{"formula": "AgHgVO4", "sg": "Fdd2", "xc": "G0W0 with the Bethe-Salpeter equation (from r²SCAN)", "lowest G₀W₀-BSE excitation energy at Q = 0 [eV]": 2.53}
{"formula": "NiCuBi6", "sg": "Pmn2_1, #31", "xc": "r²SCAN", "volume per atom [Å³/atom]": 28.3}
{"formula": "BaHgS2", "sg": "Pmc2_1, #26", "xc": "r²SCAN+rVV10", "bulk modulus B [GPa]": 42}
{"formula": "GaC2H6TeCl", "sg": "P1, #1", "xc": "HSE06", "theoretical band-gap energy [eV]": 2.82}
{"formula": "Hf2Be17", "sg": "R-3m, #166", "xc": "r²SCAN", "net spin moment [μ_B/atom]": 0.00}
{"formula": "NiGa2O4", "sg": "P4_122, #91", "xc": "HSE06", "site magnetic moment (max.) [μ_B]": 1.70, "μ_0M_s [T]": 0.00, "energy gain of the FM state over the most stable alternative spin configuration [meV per magnetic atom]": -2}
{"formula": "K2Pd3Se4", "sg": "Fmmm, #69", "case": "neutral selenium vacancy", "xc": "r²SCAN", "ΔM_tot per vacancy [μ_B]": 0.00}
{"formula": "ordered TiFe2Ge0.5Si0.5", "sg": "P4/mmm, #123", "case": "(113) surface, spin-restricted", "xc": "PBEsol", "surface energy γ [J m⁻²]": 3.01}
{"formula": "TiTaWC3", "sg": "P3m1, #156", "xc": "r²SCAN", "formation energy [eV/atom]": -0.53}
{"formula": "ordered GeSe0.5S0.5", "sg": "P2_1/m, #11", "xc": "optB86b-vdW", "E_exf [meV Å⁻²]": 35.0}
{"formula": "Ni2AlSi3", "sg": "Pn-3m, #224", "case": "hydrogen interstitial defect", "xc": "r²SCAN", "remark": "sensitive to the k-mesh", "single-atom hydrogen binding energy in the host [eV]": -1.28}
{"formula": "Y2Ni17", "sg": "P6_3/mmc, #194", "xc": "r²SCAN", "site magnetic moment (max.) [μ_B]": 0.66, "μ_0M_s [T]": 0.45, "abs(P(EF)) [%]": 67, "energy gain of the FM state over the most stable alternative spin configuration [meV per magnetic atom]": 23, "measured": "saturation moment per atom = 0.259 μB"}
{"formula": "Cu(NO3)2", "sg": "P21/c", "xc": "r²SCAN+U+rVV10", "formation energy [eV/atom]": -0.42, "measured": "Cu(NO3)2 (phase not stated): formation enthalpy = -73.4 kcal/mol, or -0.354 eV/atom (298 K)"}
{"formula": "Ba2C3", "sg": "C2/m", "xc": "r²SCAN+rVV10", "formation energy [eV/atom]": -0.12}
{"formula": "MgIn4Te4", "sg": "R-3m, #166", "xc": "r²SCAN+rVV10", "Wulff-averaged surface energy [J m⁻²]": 0.29, "proportion of the equilibrium particle surface occupied by the dominant facet type [%]": 51, "equilibrium crystal shape (ECS) flatness": 2.33, "elongation of the equilibrium morphology": 1, "equilibrium crystal shape (ECS) sphericity Ψ": 0.80, "formation energy of a 5 nm nanoparticle [eV/atom]": -0.382}
{"formula": "In2HfN2", "sg": "P-3m1, #164", "xc": "r²SCAN", "bulk modulus B [GPa]": 50}
{"formula": "Ni12GaTe20Cl3", "sg": "C2/m, #12", "case": "(001) surface, spin-restricted", "xc": "r²SCAN+rVV10", "surface energy γ [J m⁻²]": 0.10}
{"formula": "Zr2WRe3", "sg": "R-3", "xc": "r²SCAN", "formation energy [eV/atom]": -0.35}
{"formula": "YReB4", "sg": "Pbam, #55", "case": "(041) surface", "xc": "r²SCAN", "work function Φ [eV]": 3.96}
{"formula": "TiTa2O7", "sg": "P-1, #2", "xc": "HSE06", "formation energy [eV/atom]": -3.02}
{"formula": "KCu3S2", "sg": "P-3m1, #164", "xc": "HSE06", "theoretical direct band gap [eV]": 2.63, "measured": "KCu3S2 (C2/m): band gap = 1.46 eV (powder, UV-vis absorption)"}
{"formula": "Dy15Mg2I16Cl31", "sg": "P1", "xc": "optB86b-vdW", "formation energy [eV/atom]": -2.04}
{"formula": "Sr7Pb2Ta2N6", "sg": "C2, #5", "xc": "r²SCANh", "formation energy [eV/atom]": -1.12}
{"formula": "Ni2TiSn", "sg": "P4/mmm", "xc": "r²SCAN", "net spin moment [μ_B/atom]": 0.00}